Simulation summary

Compound & Space group & System & Method & Remark & Computed E$_{g}$ [eV] & measured \\
\hline
beta-trisilicon tetranitride & - & (0001) face, 5.9 Å thick layer & MS2 & - & 2.55 & bulk Si3N4 (amorphous): band gap 5.0 eV (approximate value) \\
2H-CdI2 & P-3m1 & - & PBE+D3(BJ) & - & 2.28 & band gap 3.48 eV (an indirect gap, at 77 K, by optical absorption, on a single crystal) \\
Cu2SeTe & Pmm2 & sheet, 2 layers & revPBE+D3(BJ) & - & 0.00 & - \\
Mg$_{3}$STe$_{2}$ & P3m1, No. 156 & - & HSE06@PBE & - & 2.46 & - \\
BeZnS$_{2}$ & P-4m2, No. 115 & - & GW (G0W0 from PBEsol) & - & 4.21 & - \\
ZB indium monoarsenide & - & - & hybrid DFT (HSE06) & - & 0.23 & band gap 0.41 eV (12 K, photoluminescence) \\
Cd$_{5}$HgS$_{3}$Te$_{3}$ & Pm, No. 6 & - & DFT-PBE & doubtful: the gap is so narrow that the bands may be crossed or inverted & 0.09 & - \\
Zr$_{3}$TiTe$_{8}$ & P2/m, No. 10 & - & PBE+D3(BJ) & - & 0.00 & - \\
beta-FeB & Pnma & - & BLYP & - & 0.00 & band gap 0 eV (a metal, no gap) \\
cubic strontium disilicide & - & (001) face, 6.6 Å thick layer & AM05 & - & 0.00 & bulk SrSi2 (SrSi2 type, P4332): band gap 0.04 eV (thermal gap from carrier density at 180-300 K, Hall carrier density) \\
SrAgSeF & P4/nmm & (100) surface, 10.5 Å film & HSE06@PBE & - & 1.56 & - \\
MoReSe$_{4}$ & Cm, No. 8 & - & DFT (LDA) & - & 0.00 & - \\
Pb$_{2}$SnSe$_{3}$ & I4/mmm, No. 139 & (100) face, 4.3 Å thick layer & DFT (r2SCAN) & - & 1.60 & Pb2SnSe3 (alloy, Fm-3m): band gap 0.1 eV (film, doped, 2 K, infrared Landau-level magneto-spectroscopy) \\
AlGa2P3 & Cmc21 & (100) surface, 11.6 Å film & PBE0@PBE & - & 3.08 & - \\
VCoSi & F-43m, No. 216 & - & PW91 & - & 0.57 & - \\
molybdenum(IV) telluride (MoTe$_{2}$) & - & two-dimensional crystal & HSEsol & - & 1.70 & - \\
TaW$_{2}$ & Fmmm, No. 69 & - & rev-vdW-DF2 & - & 0.00 & - \\
TaSnS$_{2}$Se$_{2}$ & Pm, No. 6 & two-dimensional crystal, 1 ML & DFT-PBE & - & 0.00 & - \\
Na$_{2}$Zn$_{2}$S$_{3}$ & P2$_{1}$/c, No. 14 & - & HSE06@PBE & - & 3.22 & Na2Zn2S3 (C2/c): band gap 3.6 eV (powder, diffuse reflectance) \\
plumbous oxide (PbO) & Pmn2$_{1}$, No. 31 & - & DFT (LDA) & - & 1.62 & PbO (phase not stated): band gap 2.8 eV \\
WMoO$_{5}$ & Amm2, No. 38 & (010) face, 3.7 Å thick layer & DFT-PBEsol & - & 0.00 & - \\
KO$_{4}$Cl & - & slab model of the (001) surface, ≈7 Å thick, O → Se substitution at the outermost O sites & HSE06@PBE & - & 2.35 & - \\
Ge2SSe & P21/m & sheet, 1 layer & HSE06@PBE & - & 1.71 & bulk Ge2SSe (alloy, Pnma): band gap 1.38 eV (polarised absorption and photoreflectance) \\
La3In & - & (111) film, about 9 Å thick, with Sn for the outermost In & hybrid DFT (HSE06) & - & 0.00 & - \\
MgZnO$_{2}$ & R-3m, No. 166 & (10-10) face, 3.5 Å thick layer & DFT (r2SCAN) & - & 1.97 & Mg0.5Zn0.5O (alloy): band gap 4.5 eV (film, metastable solid solution) \\
SiSn & P-6m2, No. 187 & - & HSE06@PBE & - & 0.62 & - \\
W$_{2}$Mo$_{2}$Se$_{6}$TeS & - & two-dimensional crystal & hybrid DFT (HSE06) & - & 1.87 & - \\
Ga$_{2}$AsSb & Cm, No. 8 & - & AM05 & - & 0.00 & GaAs0.5Sb0.5 (alloy, F-43m): band gap 0.81 eV \\
fcc calcium metal & Fm-3m, No. 225 & (110) face, 9.8 Å thick layer & DFT-PBEsol & - & 0.00 & bulk Ca (Fm-3m): band gap 0 eV (a metal, no gap) \\
PbZrBr$_{6}$ & P312, No. 149 & two-dimensional crystal, 1 ML & DFT (LDA) & - & 2.65 & - \\
BaSrF4 & R-3m & (11-20) surface, 6.4 Å film & LDA (VWN) & - & 5.43 & - \\
BiSbTe$_{3}$ & Cm, No. 8 & - & PBE+D3(BJ) & doubtful: the gap is so narrow that the bands may be crossed or inverted & 0.09 & - \\